compound & symmetry & system & measured & functional & remark & result \\
\hline
MgCd2ZnO4 & Amm2 & (001) in-plane biaxial strain of -1.2% & - & GGA-PBEsol & - & cell volume per atom 13.8 Å³ per atom \\
Ir2P & Fm-3m & - & - & LDA & - & near-Fermi-level density of states (DOS, window half-width ≈ 0.2 eV) 0.309 states/eV per atom; Fermi-surface average of vF 9.684 10⁵ m/s; G_Hill 109.5 GPa; VRH Young's modulus 295.5 GPa; elastic stiffness c11 666.0 GPa; elastic stiffness c12 156.8 GPa \\
wurtzite BeTe & - & - & BeTe (F-43m): density = 5.09 g/cm³ & GGA-PBE & - & lattice parameter a 3.993 Å; unit cell dimension c 6.591 Å; crystal density 4.984 g cm⁻³; mean nearest-neighbour (NN) spacing 2.451 Å \\
WSe3 & P21/c & - & - & GGA-PBE & - & cell volume per atom 33.6 Å³ per atom \\
TaWC2 & P4/mmm & (001) in-plane biaxial strain of -0.75% & - & GGA-PBEsol & without LO-TO splitting & highest Γ-point phonon frequency 628 cm⁻¹ \\
Re3Te2Se2Br & - & sheet, +1.5% biaxial strain in its plane & - & GGA-PBE & - & mean nearest-neighbour (NN) spacing 2.579 Å; out-of-plane distance between the outermost atoms 8.316 Å; shortest Br–X distance (X in the first shell) 2.529 Å; longest Br bond length in the first coordination shell 2.529 Å \\
Ti3Co2NiSi3 & Amm2 & -1.5% strain applied along the [100] axis & - & GGA-PBE & - & near-Fermi-level density of states (DOS, window half-width ≈ 0.2 eV) 0.778 states/eV per atom \\
In4P3As & R3m & +2% biaxial strain in the (0001) plane & - & GGA-PBEsol & - & E_strained − E_unstrained 8.230 meV atom⁻¹; mean in-plane stress σ∥ (positive = tensile) 2.469 GPa \\
TaNbN & Cm & - & - & PET-OMAD-S (machine-learned potential) & - & frequency of the lowest Γ-point optical mode (negative values denote imaginary frequencies) 109.2 cm⁻¹ \\
CoPt2NiAl4 & I4mm & - & - & GGA-PBEsol & - & formation energy from the elements -0.80 eV per atom \\
BaSrCuO3 & Imm2 & (001) in-plane biaxial strain of -0.75% & - & LDA & - & near-Fermi-level density of states (DOS, window half-width ≈ 0.2 eV) 0.119 states/eV per atom \\
GeSb2Se2Te2 & I-4m2 & P = 2 GPa & - & r²SCAN & - & lattice parameter a 5.865 Å; unit cell dimension c 11.17 Å; crystal density 6.307 g cm⁻³; mean nearest-neighbour (NN) spacing 2.844 Å; shortest Se–X distance (X in the first shell) 2.753 Å; longest Se bond length in the first coordination shell 2.933 Å \\
NaCl-type MoN & - & - & - & GGA-PBE & - & near-Fermi-level density of states (DOS, window half-width ≈ 0.2 eV) 0.806 states/eV per atom; Fermi-surface average of vF 6.313 10⁵ m/s \\
Li2TaNbO6 & R3 & +2% strain applied along the [0001] axis & - & GGA-PBE & - & calculated minimum direct band gap 3.534 eV \\
Fe2Pt3PdNi2 & Pmm2 & at the lattice parameters of Fe2Co3PdNi2 & - & GGA-PBE & - & mean nearest-neighbour (NN) spacing 2.490 Å; average of the 12 shortest interatomic distances from the Pt site 2.564 Å \\
CrZrF6 & Fm-3m & - & - & GGA-PBE & - & cell volume per atom 17.5 Å³ per atom \\
InVSe4 & P21/c & +1% uniaxial strain along [010] & - & GGA-PBEsol & - & lattice parameter a 6.252 Å; b-axis lattice constant 6.409 Å; unit cell dimension c 6.345 Å; crystal density 6.295 g cm⁻³; mean nearest-neighbour (NN) spacing 2.510 Å; shortest Se–X distance (X in the first shell) 2.441 Å \\
SnGe2O6 & C222 & - & - & GGA-PBE & - & calculated minimum direct band gap 2.379 eV \\
fcc Hf & - & - & Hf (phase not stated): bulk modulus = 109 GPa (measurement temperature between 1 and 300 K) & LDA & - & bulk modulus B0 118 GPa \\
Zr6NiZn & Pm-3 & - & - & GGA-PBEsol & - & near-Fermi-level density of states (DOS, window half-width ≈ 0.2 eV) 1.283 states/eV per atom \\
GdTiO3 & Pnma & - & saturation moment per atom = 1.216 μB (single crystal, 5 K, vibrating-sample magnetometry at 9 T) & PBE+U & - & net magnetic moment μ 1.20 μB/atom \\
GaAlPSb & R3m & - & - & MACE-MPA-0 (machine-learned potential) & - & cell volume per atom 25.2 Å³ per atom \\
Pb2NbTiO6 & P4mm & - & - & GGA-PBE & - & cell volume per atom 13.1 Å³ per atom \\
GeSi5N8 & I-4 & (001) in-plane biaxial strain of +1.6% & - & GGA-PBE & - & cell volume per atom 10.2 Å³ per atom \\